Formula & Space group & Case & Method & Remark & Calculated band gap [eV] & measured \\
\hline
hexagonal BInNP & #187 & - & PBE+D2 & - & 0.00 & - \\
ReMo₃S₈ & P6̄m2 & under biaxial strain of -3.6% in the (0001) plane, other dimensions fixed & GFN1-xTB (tight binding) & doubtful: it relaxed to a cell whose proportions differ from the given one's by over 8% & 0.00 & - \\
hexagonal BiCu$_6$Ga & #187 & under biaxial strain of -0.5% in the (0001) plane & DFT-PBE & - & 0.00 & - \\
tetragonal ordered Ta$_{0.5}$Nb$_{0.5}$C & #123 & - & optB88-vdW & - & 0.00 & - \\
rhombohedral ordered Ga$_{0.125}$Al$_{0.875}$P & #160 & under biaxial strain of -1% in the (11-20) plane & DFT-PBEsol & - & 1.26 & - \\
rhombohedral ordered In$_{0.5}$GaAl$_{0.5}$O$_3$ & #146 & under biaxial strain of +0.5% in the (0001) plane & r2SCAN+D3(BJ) & - & 2.99 & - \\
cubic AlSb & - & - & GLLB-SC & - & 2.11 & band gap = 1.6 eV (zincblende, 0 K) \\
cubic I$_3$PbTl & #221 & at a pressure of 2 GPa & DFT-HSE06 & - & 0.85 & I3PbTl (Cmcm) at ambient pressure: band gap = 2.23 eV (powder, 295 K, diffuse reflectance) \\
monoclinic Ga$_2$O$_3$ & - & +4.5% axial strain in the [100] direction & DFT-PBE & - & 2.11 & unstrained Ga2O3 (monoclinic, C2/m): band gap = 4.9 eV \\
monoclinic ordered W$_{0.25}$Mo$_{0.75}$S$_2$ & #8 & - & r2SCAN+rVV10 & doubtful: the k-points may have missed a band edge, or a crossing of bands & 0.89 & - \\
cubic CNb & #216 & - & DFT (LDA) & - & 0.00 & CNb (phase not stated): band gap = 0 eV (a metal, no gap) \\
cubic ordered K$_{0.5}$Rb$_{0.5}$MnF$_3$ & #225 & under biaxial strain of +0.75% in the (001) plane & DFT-PBE & - & 2.51 & - \\
trigonal ordered W$_{0.5}$Mo$_{0.5}$N & #156 & under biaxial strain of +0.5% in the (0001) plane & vdW-DF-cx & - & 0.00 & - \\
tetragonal HfN$_4$Si$_2$ & #122 & - & RPBE & - & 2.87 & - \\
cubic SZn & - & under biaxial strain of +0.5% in the (001) plane & DFT-r2SCAN & - & 2.70 & unstrained SZn (zincblende, F-43m): band gap = 3.68 eV (300 K) \\
CoPd3Ge2Si2 & Pm & at 6 GPa & DFT (LDA) & - & 0.00 & - \\